DFT results

ZnSnAs2 (space group P-4m2) | GW (G0W0 from HSE06) | computed smallest direct gap: 0.603 eV; vs lab value: ZnSnAs2 (I-42d): band gap 0.7 eV (polycrystal, thermal gap from Arrhenius slope of high-temperature conductivity)
LaYCu₂S₄ (space group P3̄m1, #164) | BLYP | formation energy: -1.49 eV/atom